According to MS0, Pb2GaNbO6 [Fm-3m] has a volume of 12.5 Å3/atom.
According to PET-OMat-S (machine-learned potential), AlYSc2N4 [P4mm] has a volume of 11.9 Å3/atom.
At the HSE06 level, SnSe [I4/m] (-0.8% biaxial strain parallel to (001)) shows a volume of 34.0 Å3/atom. In experiments on unstrained SnSe (Fm-3m), the volume is 27.27 Å³/atom (diffraction).
At the PBEsol level, ZnRhMg5 [P4/mmm] shows a volume of 19.4 Å3/atom.
At the PBEsol level, Ti5Te4 [I4/m] (-1% uniaxial strain along [110]) shows a volume of 20.5 Å3/atom. Experiment gives unstrained Ti5Te4 (I4/m) a volume of 21.65 Å³/atom (diffraction).
At the PET-MAD-S 1.6 (machine-learned potential) level, RuTiSi [Pnma] shows a volume of 14.4 Å3/atom. Experimentally, RuTiSi (Ima2) has a volume of 14.16 Å³/atom (diffraction).
According to r2SCAN, Zn2Ru4HfGe [P4/mmm] has a volume of 14.2 Å3/atom.
According to TM, Ga4NPAs2 [P3m1] (at 2 GPa) has a volume of 18.6 Å3/atom.
At the r2SCAN level, SnCdMg2Se4 [Pmmm] shows a volume of 23.1 Å3/atom.
At the vdW-DF2 level, Zn4As [Pm-3m] shows a volume of 32.6 Å3/atom.
At the r²SCAN+rVV10 level, SnVTa2Se8 [P3m1] (ε_[11-20] = -2%, uniaxial) shows a volume of 22.9 Å3/atom.
At the r2SCAN level, VNbTi2O8 [P2/m] (+0.5% biaxial strain parallel to (001)) shows a volume of 10.8 Å3/atom.
At the r2SCAN level, AgWSr2O6 [C2/m] (ε_[001] = +3.6%, uniaxial) shows a volume of 13.9 Å3/atom.
At the PBEsol level, MoMnSr2O6 [I4/m] (remark: doubtful) shows a volume of 11.6 Å3/atom. Measurements on MoMnSr2O6 (P21/c) find a volume of 12.81 Å³/atom (diffraction).
According to r2SCAN, AgHg3 [Pmm2] has a volume of 22.1 Å3/atom.
According to PET-OMat-S (machine-learned potential), Ni2Co3Ru [Amm2] has a volume of 11.3 Å3/atom.
According to PET-OMat-S (machine-learned potential), TiK2N2 [P-3m1] (+1.2% biaxial strain parallel to (0001)) has a volume of 19.4 Å3/atom.
According to MS-PBEl, InFeMnV [F-43m] (remark: doubtful) has a volume of 15.2 Å3/atom.
According to PBEsol, Ag3Ga2 [P-3m1] has a volume of 18.3 Å3/atom.
According to r2SCAN, Zn4Au5Hf [P4/mmm] (-2% biaxial strain parallel to (001)) has a volume of 16.2 Å3/atom.
At the BEEF-vdW level, W2NbS2Se4 [P3m1] shows a volume of 22.3 Å3/atom.
According to PET-MAD-S 1.6 (machine-learned potential), In8Al2N8BiSb [Pm] has a volume of 17.7 Å3/atom.
At the PBEsol level, ZnPtF6 [R-3] shows a volume of 12.3 Å3/atom. Measurements on it find a volume of 12.37 Å³/atom (diffraction).
According to mBEEF, Cr3S4 [R-3] (under an applied pressure of 4 GPa) has a volume of 15.4 Å3/atom. Measurements on Cr3S4 (C2/m) at ambient pressure find a volume of 15.71 Å³/atom (diffraction).